{"compound": "wurtzite GaN", "space_group": "P6₃mc, #186", "method": "DFT-PBEsol", "bulk modulus K [GPa]": 189, "experimental value": "bulk modulus 204 GPa (300 K)"}
{"compound": "B2 PtSc", "method": "r2SCAN, corrected for spin-orbit coupling", "enthalpy of formation [eV atom⁻¹]": -1.3, "experimental value": "formation enthalpy -209.6 kJ/mol"}
{"compound": "CsCl-type CoHf", "method": "HSE06+D3", "unit-cell edge length a [angstrom]": 3.159, "experimental value": "a = 3.165 Å (primitive cubic, powder, mechanically alloyed)"}
{"compound": "rocksalt EuS", "space_group": "Fm3̄m, #225", "method": "optB88-vdW", "bulk modulus K [GPa]": 57, "experimental value": "bulk modulus 60 GPa"}
{"compound": "half-Heusler CdLiP", "method": "revPBE", "unit-cell edge length a [angstrom]": 6.182, "experimental value": "a = 6.096 Å (MgAgAs type)"}
{"compound": "diamond cubic Si", "space_group": "Fd-3m", "method": "B3LYP", "top Γ-point phonon frequency ν_max with the long-range dipole-dipole (LO-TO) correction [cm-1]": 518, "experimental value": "zone-centre LO phonon 64 meV (298 K)"}
{"compound": "B2 TiOs", "space_group": "Pm-3m", "method": "r2SCAN+D3", "unit-cell edge length a [angstrom]": 3.067, "experimental value": "a = 3.077 Å (B2)"}
{"compound": "Ti3GeC2", "space_group": "P63/mmc", "method": "vdW-DF-cx", "magnetic moment per atom [Bohr magnetons per atom]": 0.0}
{"compound": "V₂CAs MAX phase", "method": "optB86b-vdW", "V/N [Å3/atom]": 12}
{"compound": "alpha-CoI2", "space_group": "P-3m1", "method": "r2SCAN+rVV10", "V/N [Å3/atom]": 31}
{"compound": "InSmBa₂Se₅", "space_group": "Cmc2₁, #36", "method": "DFT-PBE", "unit-cell edge length a [angstrom]": 4.334, "unit-cell parameter b [angstrom]": 19.266, "c-axis lattice parameter [angstrom]": 13.469, "experimental value": "a = 4.287, b = 18.805, c = 13.25 Å (153 K, diffraction, on the paper's own axes)"}
{"compound": "ZnB₁₂O₂₄H₁₀", "space_group": "P2₁/c, #14", "system": "lattice parameters and atomic positions from r2SCAN+rVV10", "method": "LC-ωPBE", "calculated energy band gap [eV]": 13.5}
{"compound": "beta-NaBH₄", "space_group": "P4₂/nmc, #137", "method": "HSE06+D3", "remark": "in the model cell's axes, which needn't be the real crystal's", "elastic tensor component C11 [GPa]": 50.5, "elastic tensor component C12 [GPa]": 9.4, "elastic tensor component C13 [GPa]": 11.8, "elastic tensor component C33 [GPa]": 54.6, "elastic tensor component C44 [GPa]": 10.2, "elastic tensor component C66 [GPa]": 11.6}
{"compound": "BaYb2CuO5", "space_group": "Pnma", "method": "PBE0", "calculated energy band gap [eV]": 3.9}
{"compound": "rocksalt NaI", "method": "vdW-DF2", "unit-cell edge length a [angstrom]": 6.571, "experimental value": "a = 6.462 Å (NaCl structure)"}
{"compound": "tetragonal AuCsBr₃ perovskite", "method": "DFT-PBE", "calculated energy band gap [eV]": 0.8, "experimental value": "optical gap 1.6 eV (distorted perovskite, optical reflectivity)"}
{"compound": "SrO₂H₂", "space_group": "Pnma, #62", "method": "SCAN", "enthalpy of formation [eV atom⁻¹]": -2.0, "experimental value": "formation enthalpy -959 kJ/mol (298 K)"}
{"compound": "tetragonal rutile SnO₂", "system": "r2SCAN-optimized structure", "method": "an optimally tuned hybrid with spin-orbit coupling", "calculated direct gap Eg^dir [eV]": 3.54, "experimental value": "band gap 3.5 eV (approximate)"}
{"compound": "CsCl-type PdLu", "space_group": "Pm3̄m, #221", "method": "vdW-DF-cx", "enthalpy of formation [eV atom⁻¹]": -0.9}
{"compound": "rock-salt RbBr", "space_group": "Fm-3m", "method": "RPBE", "polycrystalline shear modulus G [GPa]": 5.31, "Young's modulus of a randomly oriented polycrystal [GPa]": 13.3, "Poisson coefficient ν in the isotropic approximation": 0.256, "elastic tensor component C11 [GPa]": 19.0, "elastic tensor component C12 [GPa]": 4.2, "elastic tensor component C13 [GPa]": 4.2, "experimental value": "shear modulus 6.35 GPa (rock salt, single crystal, 300 K, Hill average of measured single-crystal constants, ultrasonic pulse), Young's modulus 17 GPa (polycrystal, 298 K), Poisson's ratio 0.267 (298.15 K), C11 31.4 GPa (NaCl type, single crystal, 298 K), C12 4.8 GPa (NaCl type, single crystal, 298 K)"}
{"compound": "C40 VSi₂", "method": "r2SCAN+D3", "enthalpy of formation [eV atom⁻¹]": -0.5, "experimental value": "formation enthalpy -30 kcal/mol (298 K)"}
{"compound": "Au₃Tm", "space_group": "Pmmn, #59", "method": "revPBE+D3", "V/N [Å3/atom]": 19, "experimental value": "volume 18.83 Å³/atom (diffraction)"}
{"compound": "monoclinic NiNaO₂", "method": "r2SCAN+D3", "elastic tensor component C33 [GPa]": 222, "elastic tensor component C44 [GPa]": 77.0, "elastic tensor component C66 [GPa]": 90.3}
{"compound": "FeB-type LaSi", "method": "r2SCANh", "unit-cell edge length a [angstrom]": 8.450, "unit-cell parameter b [angstrom]": 4.023, "c-axis lattice parameter [angstrom]": 6.079, "experimental value": "a = 8.38, b = 3.99, c = 6.02 Å (diffraction, on the paper's own axes)"}
{"compound": "CrPbO₄", "space_group": "P2₁/c, #14", "method": "B3LYP", "polycrystalline shear modulus G [GPa]": 14.1, "Young's modulus of a randomly oriented polycrystal [GPa]": 35.7, "Poisson coefficient ν in the isotropic approximation": 0.266, "elastic tensor component C11 [GPa]": 78.1, "elastic tensor component C12 [GPa]": 4.2, "elastic tensor component C13 [GPa]": 16.9}
{"compound": "monoclinic Bi₂O₃", "method": "PBE+D3", "V/N [Å3/atom]": 16, "experimental value": "volume 16.51 Å³/atom (diffraction)"}
{"compound": "CuMnO2", "space_group": "C2/m", "method": "B3LYP", "m_spin(Mn) [μ_B]": 3.30, "experimental value": "ordered moment 3.03 μB (for Mn, 4 K, neutron powder diffraction)"}
{"compound": "InNd₄SbS₉", "space_group": "P4₃2₁2, #96", "method": "HSE06+D3", "remark": "4f levels left out", "calculated direct gap Eg^dir [eV]": 3.04}
{"compound": "InLa₄SbS₉", "space_group": "P4₁2₁2, #92", "method": "B3LYP", "remark": "it relaxed far from the starting structure", "V/N [Å3/atom]": 27, "experimental value": "volume 24.90 Å³/atom (293 K, diffraction)"}
{"compound": "CsSbS2", "space_group": "P21/c", "system": "on the r2SCAN+rVV10 structure", "method": "G0W0@r2SCAN, plus r2SCAN's shift by spin-orbit coupling", "calculated direct gap Eg^dir [eV]": 3.26}
{"compound": "AlB2-type VB₂", "space_group": "P6/mmm, #191", "method": "DFT-r2SCAN", "cohesive energy (Ec) [eV atom⁻¹]": 6.46, "experimental value": "cohesive energy 438.2 kcal/mol (derived from formation enthalpy at 298 K)"}
{"compound": "Al₂₀Ti₂La", "space_group": "Fd3̄m, #227", "method": "optB88-vdW", "longitudinal sound speed [km/s]": 7.02, "transverse elastic wave velocity [km/s]": 4.26, "Debye temperature TD [K]": 539}